Computed values

Formula; Space group; Case; Method; Remark; Result; experiment
Nb5Si; Cmmm; -; TPSS; doubtful: it includes the strain energy of another functional's geometry; heat of formation -0.2 eV per atom; -
orthorhombic MnCa2O3; Immm, #71; -; r²SCAN; -; "DOS near EF (about ±0.2 eV) 0.112 states/eV per atom; spin polarisation in the vicinity of the Fermi level 6.30 %; highest spin magnetic moment among all atomic sites 3.105 Bohr magnetons"; -
cubic BiSnAg; F-43m, #216; -; r²SCAN; -; wavenumber of the lowest-lying optical phonon at the Brillouin zone centre (negative if imaginary) 40.03 cm-1; -
Fr2MoAgI6; Fm-3m; -; B1WC; -; highest spin magnetic moment among all atomic sites 2.508 Bohr magnetons; -
Zn3S2Se; P63mc; -; HISS; -; theoretical Eg 3.3 eV; -
monoclinic Ag2PdNiO4; P2/m, #10; -; HSE; doubtful; hole effective mass mh* harmonically averaged over directions 1.391 mₑ; -
rhombohedral Mo2N; R-3m, #166; at 8 gigapascals; GGA-PBEsol; -; mean atomic volume 11 Å³ per atom; Mo2N (I41/amd) at ambient pressure: volume 11.76 Å³/atom (diffraction)
monoclinic Ga2Al2GeO8; C2/m, #12; -; AK13; -; hole effective mass mh* harmonically averaged over directions 4.544 mₑ; -
TiO; P-62m; -0.8% biaxial strain in the (10-10) plane; HSE; -; mean atomic volume 10 Å³ per atom; unstrained TiO (Fm-3m): volume 9.89 Å³/atom (diffraction)
hexagonal Ti2Ta3N5; P-6m2, #187; -; r²SCAN; doubtful; heat of formation -1.5 eV per atom; -
orthorhombic CoB2; Pmmn, #59; -; HSE; -; heat of formation 0.1 eV per atom; -
tetragonal AuCuBa2O4; P4/mmm, #123; -3% biaxial strain parallel to (100); r²SCAN; -; "DOS near EF (about ±0.2 eV) 0.464 states/eV per atom; spin polarisation in the vicinity of the Fermi level -55.10 %; highest spin magnetic moment among all atomic sites 0.157 Bohr magnetons; mean in-plane stress σ∥ (positive = tensile) -4.757 GPa"; -
tetragonal WCu3As2; P-4m2, #115; -; MS-B86bl; -; heat of formation 0.1 eV per atom; -
orthorhombic Ca3SiO; Imma, #74; -2.4% uniaxial deformation along [010]; GGA-PBEsol; without LO-TO splitting; highest phonon wavenumber at q = 0 (without LO–TO splitting) 434 cm-1; -
trigonal TiVSiC3; P3m1, #156; at 3 gigapascals; BEEF-vdW; -; theoretical Eg 0.0 eV; -
paramontroseite VO2; Pnma; -2% biaxial strain in the (001) plane; r2SCAN+SOC; -; "DOS near EF (about ±0.4 eV) 0.375 states/eV per atom; highest spin magnetic moment among all atomic sites 1.080 Bohr magnetons; largest orbital moment magnitude on any atom 0.018 Bohr magnetons"; -
cubic Cu3Pt; Pm-3m, #221; ε_biax = +2.4% in the (001) plane, all other strains zero; MEAM (force field); -; "total energy per atom referenced to zero strain 14.27 meV atom⁻¹; mean in-plane stress σ∥ (positive = tensile) 7.050 GPa"; -
rhombohedral ordered Cd0.4Zn0.6S0.4Te0.6; R3m, #160; ε_biax = +2.4% in the (0001) plane, all other strains zero; Stillinger-Weber (force field); without LO-TO splitting; highest phonon wavenumber at q = 0 (without LO–TO splitting) 402 cm-1; -
tetragonal PbSrP; P4/nmm, #129; -; N12; -; mean atomic volume 29 Å³ per atom; -
tetragonal ordered Sn0.5Ge0.5O2; I-4m2, #119; -; WC; -; theoretical Eg 1.3 eV; -
monoclinic KFrBrCl; P2/m, #10; -; PET-MAD-S 1.6 (machine-learned potential); -; mean atomic volume 41 Å³ per atom; -
10H-SiC; P3m1, #156; at 4 gigapascals; r²SCAN; -; "wavenumber of the lowest-lying optical phonon at the Brillouin zone centre (negative if imaginary) 94.34 cm-1; mean clamped-ion dielectric constant 6.571; isotropically averaged refractive index n(λ → ∞) 2.563; linear birefringence (e-ray index minus o-ray index) 0.044"; SiC (phase not stated) at ambient pressure: electronic permittivity 6.7 (approximate), refractive index 2.67 (at 589 nm), size of the birefringence 0.043 (single crystal, at 589 nm)
cubic PtCo3N; Pm-3m, #221; -; HSE12; -; theoretical Eg 0.0 eV; -
Ta3TiCN3; P4mm; -; PET-OMAD-S (machine-learned potential); -; "isotropic shear modulus μ (Hill approximation) 135.3 GPa; Hill Young's modulus EH 351.7 GPa; C11 458.2 GPa; C12 269.1 GPa; C13 169.7 GPa; C33 499.4 GPa"; -